Calculated properties

- RbEuS₂ (R3̄m, no. 166): PBEsol lattice constant a 4.127 Å, lattice constant c 22.56 Å, density 4.513 g/cm³, mean distance to the nearest neighbour 2.925 Å, mean distance from S to its 3 nearest neighbours 2.797 Å [observed: a = 4.126, c = 22.89 Å]
- SnGe₅ (P3m1, no. 156), Bi_Sn center (site 1 of 2), 1/8 substitution: r²SCAN lattice constant a 4.127 Å, lattice constant c 20.41 Å, mean distance from the doped site to its 4 nearest neighbours 2.723 Å, change in volume per atom 0.960 %
- TaW₂SnS₈, P_S center (next to 3 W) in a sheet, 1/32 substitution: r²SCAN lattice constant a 3.316 Å, lattice constant b 11.68 Å, height between the outermost atoms 3.148 Å, mean distance from the doped site to its 3 nearest neighbours 2.410 Å, change in area per atom 0.117 %
- MoP (P-6m2): r²SCAN lattice constant a 3.235 Å, lattice constant c 3.181 Å [observed: a = 3.223, c = 3.191 Å (WC type)]
- Ba3Nb4O12 (Im-3m), Ca substituting for Ba, 1 in 6: r²SCAN lattice constant a 8.075 Å, mean distance from the doped site to its 12 nearest neighbours 2.790 Å, change in volume per atom -1.050 %
- MgRh2 (Fd-3m), Pt substituting for Rh, 1 in 16: r²SCAN lattice constant a 7.249 Å, mean distance from the doped site to its 6 nearest neighbours 2.589 Å, change in volume per atom 0.505 %
- Y₄ZnSe₃ (Pm3̄m, no. 221): r²SCAN lattice constant a 5.789 Å
- indium nitride, Y_In center, 1/24 substitution: r²SCAN lattice constant a 3.558 Å, lattice constant c 5.722 Å, mean distance from the doped site to its 4 nearest neighbours 2.240 Å, change in volume per atom 0.630 %
- HgGa₂Po₄ (I4̄, no. 82): r²SCAN lattice constant a 6.375 Å, lattice constant c 12.25 Å
- Nb₄AsP₃ (Pm, no. 6): r²SCAN lattice constant a 6.727 Å, lattice constant b 3.370 Å, lattice constant c 12.04 Å
- alpha-BeO, Ag-for-Be substitution, 1 in 18: r²SCAN lattice constant a 2.739 Å, lattice constant c 4.489 Å, mean distance from the doped site to its 4 nearest neighbours 2.061 Å, change in volume per atom 6.035 %
- MgCdSe₂ (Cm, no. 8), Br_Se center (site 5 of 6), 1/18 substitution: r²SCAN lattice constant a 15.87 Å, lattice constant b 4.307 Å, lattice constant c 10.22 Å, mean distance from the doped site to its 4 nearest neighbours 2.859 Å, change in volume per atom 1.871 %